Within r²SCAN+rVV10, Cs2SiTe3 in C2/m is found to have an elongation of the equilibrium shape of 1.41, a flatness of the equilibrium shape of 1.14, a mean surface energy of the equilibrium shape of 0.16 J/m² and a formation energy of a 5 nm particle of -0.743 eV per atom.
Within DFT-PBEsol, TiSi2-type TiGe2(111) is found to have a work function of 4.4 eV.
BeAl2C2(110) in I-42d was studied in DFT-r2SCAN, where its surface energy equals 2.1 J/m².
NaHf4Nb6Sn4C8(001) in P2/m was studied in DFT-r2SCAN, where its work function equals 1.6 eV.
Within DFT-HSE06, TeO2 in Ia-3 is found to have a net magnetic moment of 0.0 μB per atom.
CsBi6Hf15N12 in P-31m was studied in DFT-PBEsol, where its formation energy equals -1.4 eV per atom.
NaLi4Mg4Zn6Al5Te20 in I-4 was studied in DFT-HSE06, where its computed band gap equals 2.7 eV.
Mo3N5(001) in Cmcm was studied in DFT-r2SCAN (remark: on (001), with the saddle 0.14 eV below the gas), where its barrier to splitting gaseous H2O in r2SCAN equals 0.00 eV.
Within HSE06+D3, RbGeBr3 in R3m is found to have a net magnetic moment of 0.0 μB per atom.
Within DFT-r2SCAN, LiIn7Ge7O24(SO4) in P1 is found to have a formation energy of -1.8 eV per atom.
CsSrDySe3 in P2_1/c was studied in DFT-r2SCAN, where its shear modulus equals 22 GPa and its Young's modulus equals 56 GPa.
Within DFT-r2SCAN, PrSc7Hf8N16 in C2/m is found to have a formation energy of -2.0 eV per atom.
Within r²SCAN+rVV10, KSr2Mg2O2F5 in I4/mmm is found to have a formation energy of -3.5 eV per atom.
Within DFT-r2SCAN, Bi2ThO4S in P2/m is found to have a computed band gap of 1.1 eV.
Within DFT-HSE06, Ti2O3(HF)(OH)F·2H2O in P-1 is found to have a computed least direct gap of 4.67 eV.
Within r²SCAN+U, Fe2W2MoO12 in P-1 is found to have a net magnetic moment of 0.0 μB per atom.
KCr24S36 in P-3m1 was studied in DFT-r2SCAN (remark: the magnetic order is undecided), where its net magnetic moment equals 0.6 μB per atom.
Sn5O6 in C2/c was studied in DFT-r2SCAN, where its formation energy equals -1.5 eV per atom.
Cs2Cu3O2Br(01-13) in P-3m1 was studied in r²SCAN+rVV10 (remark: may be polar), where its surface energy equals 0.6 J/m².
Within DFT-r2SCAN, Li2Ag8Pb5Mg5S20 in I-4 is found to have a formation energy of -0.6 eV per atom.
Within r²SCANh, Li12Zr4Nb4Te7SeO48 in P1 is found to have a net magnetic moment of 0.0 μB per atom.
Within DFT-r2SCAN, the (210) surface of Ru2NbAl in Fm-3m is found to have a work function of 4.0 eV.
Within an estimate of Ce³⁺'s light (PBEsol ΔSCF and a learned potential's force constants), paraelectric BaAl2O4 (remark: in a strongly distorted host) is found to have an estimated Stokes shift of Ce³⁺ of 0.37 eV and an estimated width of each of Ce³⁺'s two emission bands at 300 K of 240 meV.
The (201) surface of AgSnF5 in C2/c was studied in DFT-r2SCAN (remark: perhaps lowered by a distortion), where its surface energy equals 0.3 J/m².
RbSc15O4 in P-6m2 was studied in DFT-PBEsol (remark: the magnetic order is undecided), where its net magnetic moment equals 0.1 μB per atom.
Within a search for hops corrected in HSE06 (with a learned potential, which alone relaxed some or all structures), CrMoO3 in R-3 (ion: Cu, by: interstitial, directions: 1) is found to have a migration barrier for interstitial Cu along the easiest path, by HSE06 of 2.36 eV.
Zr36Cd15In3N19 in P-6m2 was studied in DFT-r2SCAN, where its bulk modulus equals 134 GPa.
Zn3SbTe2(100) in Imm2 was studied in r²SCAN+rVV10, where its surface energy equals 0.5 J/m².
Within DFT-r2SCAN, Ta5Ag(110) in Cmmm is found to have a surface energy of 2.3 J/m².
RuO4 in C2/c was studied in DFT-r2SCAN, where its bulk modulus equals 10 GPa.
RhIn2 in P4/mmm was studied in DFT-r2SCAN, where its bulk modulus equals 109 GPa.
In2GaN3 in Cc was studied in DFT-r2SCAN, where its binding energy of a hydrogen-like donor equals 4.6 meV, its orbital radius of a hydrogen-like donor equals 119.5 Å and its static permittivity that screens a point charge equals 13.3.